Calculated properties

Task: estimate the DFT-PBEsol result for trigonal EuZn2PAs (11-20) (P3m1, no. 156) (d_slab = 6.1 Å).
Answer: spin polarization around the Fermi energy 96.87 % and maximum spin magnetic moment on a single atom 6.631 μ_B

Q: What does DFT-PBE give for orthorhombic CoPtAuCu (110) (Pmm2, no. 25) (d_slab = 8.9 Å) (remark: doubtful)?
A: The spin polarization around the Fermi energy is -67.58 %.

Q: What does DFT-PBE give for TiCr3Fe4S8 (P-3m1) (remark: not the ground state; doubtful: the average over energy may be far from the value at the Fermi level itself, and can even change the other way)?
A: The spin polarization around the Fermi energy is -65.63 %.

Q: What does vdW-DF-C09 give for L12 Ni3Fe (111) (Pm-3m, no. 221) (d_slab = 4.0 Å) (remark: doubtful)?
A: The spin polarization around the Fermi energy is -74.77 %.

Q: What does DFT-PBE give for orthorhombic PtNi2 (100) (Immm, no. 71) (d_slab = 4.0 Å)?
A: The spin polarization around the Fermi energy is -75.56 % and the maximum spin magnetic moment on a single atom is 0.847 μ_B.

Task: estimate the DFT (LDA) result for a nanosheet of orthorhombic Cr2SbBr2I (Pmm2, no. 25) (1-layer slab).
Answer: spin polarization around the Fermi energy 85.91 % and maximum spin magnetic moment on a single atom 3.728 μ_B

Task: estimate the DFT-PBEsol result for O'3-NaNiO2 (C2/m).
Answer: spin polarization around the Fermi energy 67.59 % and maximum spin magnetic moment on a single atom 0.696 μ_B
As measured, it has an ordered moment of 1 μB (monoclinic Jahn-Teller distorted layered structure, powder, for Ni, neutron diffraction).

Q: What does vdW-DF-C09 give for a nanosheet of monoclinic AlVSe2Te2 (Pm, no. 6) (2 layers thick) (remark: doubtful)?
A: The spin polarization around the Fermi energy is 48.88 %.

Q: What does DFT-PBEsol give for the (11-20) surface of CoCu (P-6m2) (8.6 Å film) (remark: doubtful)?
A: The spin polarization around the Fermi energy is -66.01 %.

Q: What does DFT-PBE give for a slab model of the (110) surface of RuFe (thickness ≈ 8 Å, Ni substituted for the outermost Ru)?
A: The spin polarization around the Fermi energy is -20.61 % and the maximum spin magnetic moment on a single atom is 3.069 μ_B.

Q: What does DFT-r2SCAN give for a Se-on-Br substitution (SeBr) in cubic K2OsBr6 (1 out of 24)?
A: The spin polarization around the Fermi energy is -47.37 %, the total spin magnetic moment of the cell is 6.789 μ_B and the maximum spin magnetic moment on a single atom is 1.567 μ_B.

Task: estimate the DFT-PBE result for a (111) film of MnPt3 (about 9 Å thick, with Nb for the outermost Mn).
Answer: spin polarization around the Fermi energy 26.63 % and maximum spin magnetic moment on a single atom 3.798 μ_B

Q: What does DFT-PBE give for a neutral Cs monovacancy (VCs) in orthorhombic CsFeSe2 (Immm, no. 71) (supercell of 32 atoms) (remark: doubtful: the average over energy may be far from the value at the Fermi level itself, and can even change the other way)?
A: The spin polarization around the Fermi energy is 44.39 %.

Task: estimate the WC result for a slab model of the (110) surface of NiFe (slab thickness of about 10 Å) (remark: doubtful).
Answer: spin polarization around the Fermi energy -69.66 %

Q: What does DFT-PBEsol give for Mn3Ir2Al3 (P-6m2) (remark: doubtful: the average over energy may be far from the value at the Fermi level itself, and can even change the other way)?
A: The spin polarization around the Fermi energy is -15.53 %.

Task: estimate the SCAN result for a Ti-on-Zr substitution (Ti(Zr)) in trigonal HfZrVN3 (P3m1, no. 156) (1 out of 4).
Answer: spin polarization around the Fermi energy 27.79 %, total spin magnetic moment of the cell 5.441 μ_B and maximum spin magnetic moment on a single atom 1.835 μ_B

Task: estimate the DFT (LDA) result for cubic MnSe (001) (Fm-3m, no. 225) (d_slab = 7.7 Å).
Answer: spin polarization around the Fermi energy 4.48 % and maximum spin magnetic moment on a single atom 3.808 μ_B

Q: What does LAK give for monoclinic TiCrFe2S4 (P2/m, no. 10) (remark: doubtful: the average over energy may be far from the value at the Fermi level itself, and can even change the other way)?
A: The spin polarization around the Fermi energy is -83.86 %.

Q: What does DFT-PBEsol give for a slab model of the (001) surface of CoPt (film thickness ca. 9 Å, Miller–Bravais indices {10-10} in the hexagonal parent, Si substitution at the outermost Pt positions)?
A: The spin polarization around the Fermi energy is -45.66 %.

Task: estimate the DFT-PBE result for Ag substituting for Pd in PdNi3 (P4/mmm) (25% Ag) (remark: doubtful: the average over energy may be far from the value at the Fermi level itself, and can even change the other way).
Answer: spin polarization around the Fermi energy -64.48 %

Task: estimate the DFT-PBE result for tetragonal FeCl2 (P4_2/mnm, no. 136) (remark: not the ground state).
Answer: spin polarization around the Fermi energy -100 % and maximum spin magnetic moment on a single atom 3.490 μ_B
In the lab, FeCl2 (hexagonal, R-3m) shows an ordered moment of 4.4 μB (for Fe, neutron diffraction).

Task: estimate the DFT-PBEsol result for half-Heusler NiMnSb (110) (d_slab = 10.4 Å) (remark: doubtful: the average over energy may be far from the value at the Fermi level itself, and can even change the other way).
Answer: spin polarization around the Fermi energy 65.69 %

Task: estimate the WC result for L10 FePt (110) (d_slab = 9.5 Å) (remark: doubtful).
Answer: spin polarization around the Fermi energy -51.52 %

Q: What does DFT-PBEsol give for a Ni-on-Rh substitution (NiRh) (site 2 of 4) in trigonal RhCo2 (P3m1, no. 156) (dopant: Ni, 25%)?
A: The spin polarization around the Fermi energy is -28.18 % and the maximum spin magnetic moment on a single atom is 1.805 μ_B.

Task: estimate the DFT-PBEsol result for spinel ZnFe2O4 (Fd-3m) (remark: not the ground state).
Answer: spin polarization around the Fermi energy -5.57 %

Task: estimate the revPBE result for rhombohedral FePd (11-20) (R-3m, no. 166) (d_slab = 9.5 Å) (remark: doubtful).
Answer: spin polarization around the Fermi energy -59.49 %

Task: estimate the DFT-PBEsol result for trigonal Mo3Ru6Co (P3m1, no. 156).
Answer: spin polarization around the Fermi energy -2.23 % and maximum spin magnetic moment on a single atom 1.311 μ_B

Q: What does DFT-PBEsol give for B2 FeRh (110) (Pm-3m, no. 221) (d_slab = 8.4 Å)?
A: The spin polarization around the Fermi energy is -52.33 % and the maximum spin magnetic moment on a single atom is 3.175 μ_B.

Q: What does rev-vdW-DF2 give for a Mn-on-Fe substitution (MnFe) (next to 2 Co, 4 Fe and 6 Ni) in monoclinic Fe2CoNi2 (Cm, no. 8) (dopant: Mn, 25%)?
A: The spin polarization around the Fermi energy is -36.33 %, the total spin magnetic moment of the cell is 16.52 μ_B and the maximum spin magnetic moment on a single atom is 2.958 μ_B.

Task: estimate the DFT-PBE result for rhombohedral Fe4Co (R-3m, no. 166).
Answer: spin polarization around the Fermi energy -7.58 % and maximum spin magnetic moment on a single atom 2.587 μ_B

Q: What does DFT-PBE give for a slab model of the (111) surface of Ag (thickness ≈ 7 Å, Co substituted for the outermost Ag)?
A: The spin polarization around the Fermi energy is -81.00 % and the maximum spin magnetic moment on a single atom is 1.940 μ_B.

Task: estimate the DFT-PBEsol result for cubic CoTi (110) (Pm-3m, no. 221) (d_slab = 16.6 Å).
Answer: spin polarization around the Fermi energy 9.45 %